Computed values

Task: estimate the DFT-LDA result for substitutional antimony on the germanium site (SbGe) in tetragonal Mg₂Ir₅B₂Ge [P4/mbm, tetragonal] (1 out of 4).
Answer: electronic DOS in a window of about ±0.4 eV centered on the Fermi energy 0.198 states/eV per atom

Q: What does PET-OMat-S (machine-learned potential) give for Ca substituting for In in zinc-blende InAs [F-43m] (1 in 16)?
A: The substitutional energy is -0.5 eV.

Q: What does BEEF-vdW give for the neutral fluorine interstitial (Fᵢ) in orthorhombic tin germanide SnGe₂ [Pmm2, orthorhombic] (24 atoms/cell)?
A: The electronic DOS in a window of about ±0.4 eV centered on the Fermi energy is 0.136 states/eV per atom.

Q: What does vdW-DF2 give for the (100) surface of Bi2O2Se [C2/c] (16.5 Å film)?
A: The valence band maximum below the vacuum level is 4.6 eV.
In the lab, Bi2O2Se (I4/mmm) shows an ionisation energy of 5.1 eV (n-type, valence band level).

Q: What does r²SCAN+SOC give for Pd8SbP2 [C2/m] (remark: doubtful: it includes the strain energy of another functional's geometry)?
A: The ΔHf is -0.5 eV atom⁻¹.

Q: What does r2SCAN meta-GGA give for a (001)-oriented monoclinic intermetallic Eu₅Pd₂ surface [C2/c, monoclinic] (film thickness 7.6 Å) (remark: doubtful: it includes the strain energy of another functional's geometry)?
A: The surface formation energy is 0.8 J/m2.

Task: estimate the WC result for substitutional antimony on the phosphorus site (SbP) (site 1 of 2) in TiP-type zirconium monophosphide (1 out of 16) (remark: doubtful: it includes the strain energy of another functional's geometry).
Answer: substitutional energy 2.8 eV

Task: estimate the PBEsol+DMFT result for a (001)-oriented tetragonal manganese germanide Mn₂Ge surface [I4/mmm, tetragonal] (film thickness 18.4 Å).
Answer: maximum long-time d-shell magnetic moment in the paramagnetic phase 2.477 μ_B and instantaneous d-shell moment (maximum over sites) 2.929 μ_B

Task: estimate the PET-MAD-S 1.6 (machine-learned potential) result for the (001) surface of WRh2 [I41/amd] (17.2 Å film).
Answer: surface formation energy 3.6 J/m2

Task: estimate the rVV10 result for a sheet of P2S3 [Pmn21] (2 layers).
Answer: reciprocal of the direction-averaged inverse hole effective mass 3.498 m_e

Q: What does DFT (PBEsol) give for orthorhombic intermetallic Ti₅In₆ [Immm, orthorhombic]?
A: The Debye temperature from elastic constants is 293.0 K.

Q: What does HSE06 hybrid DFT give for a (110)-oriented tetragonal ordered Hg₀.₅Zn₀.₅O surface [I-42d, tetragonal] (film thickness 5.3 Å)?
A: The valence band maximum below the vacuum level is 7.0 eV.

Task: estimate the r2SCAN meta-GGA result for Cr2Pd4AgAu [I4/mmm].
Answer: mass per unit volume 11.24 g/cm³, avg. NN distance rNN 2.770 Å, cell parameter a 5.692 Å, cell length c 7.614 Å, mean interatomic distance between gold and its 12 nearest neighbouring atoms 2.795 Å and mean interatomic distance between silver and its 12 nearest neighbouring atoms 2.795 Å

Q: What does DFT (PBEsol) give for a (110)-oriented tetragonal intermetallic MnCo₂Al₃ surface [P4/mmm, tetragonal] (film thickness 8.0 Å)?
A: The magnetic moment per atom is 0.4 μ_B/atom.

Task: estimate the r2SCAN meta-GGA result for monoclinic MoGe₂O₆ [C2/c, monoclinic].
Answer: cell parameter a 9.951 Å, unit cell dimension b 9.036 Å, cell length c 5.661 Å, mass per unit volume 4.682 g/cm³, avg. NN distance rNN 1.764 Å and ∠(a, c) of the conventional cell 110.0 °

Task: estimate the vdW-DF2 result for trigonal Nd₂CN₂O₂ [P-3m1, trigonal].
Answer: largest on-site spin moment 2.838 μ_B

Q: What does DFT (PBEsol) give for the neutral nitrogen interstitial (Nᵢ) in tetragonal intermetallic CoPtNi₂ [I-4m2, tetragonal] (32 atoms/cell)?
A: The electronic DOS in a window of about ±0.4 eV centered on the Fermi energy is 1.264 states/eV per atom, the electron spin polarization in an energy window around EF is -44.91 % and the largest on-site spin moment is 1.817 μ_B.

Q: What does DFT (PBEsol) give for orthorhombic Hf₂Zr₂CN [Cmmm, orthorhombic]?
A: The ΔHf is -1.0 eV atom⁻¹.

Q: What does DFT-LDA give for the (11-20) surface of rhombohedral dibarium nitride (Ba₂N) [R-3m, rhombohedral] (film thickness 7.9 Å) (remark: doubtful: it includes the strain energy of another functional's geometry)?
A: The surface formation energy is 0.3 J/m2.

Task: estimate the DFT (PBEsol) result for monoclinic ordered Nb₅Mo₀.₅W₀.₅ [C2/m, monoclinic].
Answer: electronic DOS in a window of about ±0.4 eV centered on the Fermi energy 1.184 states/eV per atom, G_Hill 35.89 GPa, Hill Young's modulus EH 101.6 GPa, frequency of the highest optical mode at Γ in the computed cell 235.1 cm⁻¹, ΔH_mix relative to Nb₅Mo (P-3m1) and Nb₅W (P-3m1) -0.336 meV atom⁻¹ and Poisson's ratio (Hill) 0.415

Task: estimate the OFR2 result for a neutral phosphorus-on-antimony antisite (PSb) in monoclinic ordered Ga₀.₅Al₀.₅P₀.₅Sb₀.₅ [P2/m, monoclinic] (32-atom simulation cell, with respect to the elemental phases) (remark: doubtful: it includes the strain energy of another functional's geometry).
Answer: formation enthalpy -0.8 eV

Task: estimate the PBEsol+D3 result for a nanosheet of hexagonal bismuth selenide bromide (BiSeBr) [P6₃mc, hexagonal] (1L nanosheet) (remark: doubtful).
Answer: valence band maximum below the vacuum level 6.5 eV

Q: What does r2SCAN meta-GGA give for triclinic Cu₂ZnGeTeSe₃ [P1, triclinic]?
A: The cell volume per atom is 23 Å3/atom.

Q: What does r²SCAN+rVV10 give for a neutral aluminum-on-silicon antisite (AlSi) in tetragonal lanthanum aluminum silicide LaAl₃Si [I4mm, tetragonal] (25 atoms/cell)?
A: The electronic DOS in a window of about ±0.4 eV centered on the Fermi energy is 0.416 states/eV per atom.

Q: What does r2SCAN meta-GGA give for trigonal indium gallium aluminum arsenide In₂GaAl₃As₆ [P3m1, trigonal]?
A: The cell parameter a is 4.113 Å and the cell length c is 20.18 Å.

Q: What does MEAM (force field) give for a (010)-oriented orthorhombic intermetallic MnFe₃Co₂ surface [Cmmm, orthorhombic] (film thickness 11.9 Å)?
A: The surface formation energy is 2.2 J/m2.

Q: What does DFT (PBEsol) give for tetragonal EuAgSeF [P4/nmm, tetragonal]?
A: The cell volume per atom is 19 Å3/atom.
In the lab, it shows a volume of 19.89 Å³/atom (293 K, diffraction).

Q: What does r²SCAN+D3(BJ)-ATM give for a neutral vacancy on the germanium sublattice (VGe) in monoclinic AgGeAsO₅ [C2/c, monoclinic] (32-atom simulation cell, with respect to the elemental phases) (remark: doubtful: it includes the strain energy of another functional's geometry)?
A: The formation enthalpy is 8.1 eV.

Task: estimate the TM result for Cr substituting for Ti in AlB2-type TiB2 [P6/mmm] (12.5% Cr).
Answer: electronic DOS in a window of about ±0.4 eV centered on the Fermi energy 0.232 states/eV per atom, electron spin polarization in an energy window around EF 16.80 %, total magnetic moment per cell 1.201 μ_B and largest on-site spin moment 1.286 μ_B

Q: What does GFN1-xTB (tight binding) give for Ga4AsP2Bi [P-42m]?
A: The shear sound speed (polycrystalline) is 2.201 km/s and the Debye temperature from elastic constants is 246.5 K.

Task: estimate the r²SCAN+SOC result for tetragonal gold silicide Au₄Si [I-42m, tetragonal].
Answer: electronic DOS in a window of about ±0.2 eV centered on the Fermi energy 0.106 states/eV per atom

Q: What does DFT (PBEsol) give for a (11-20)-oriented trigonal Y₂SSeH₂ surface [P-3m1, trigonal] (film thickness 5.6 Å)?
A: The electron affinity χ is 3.2 eV.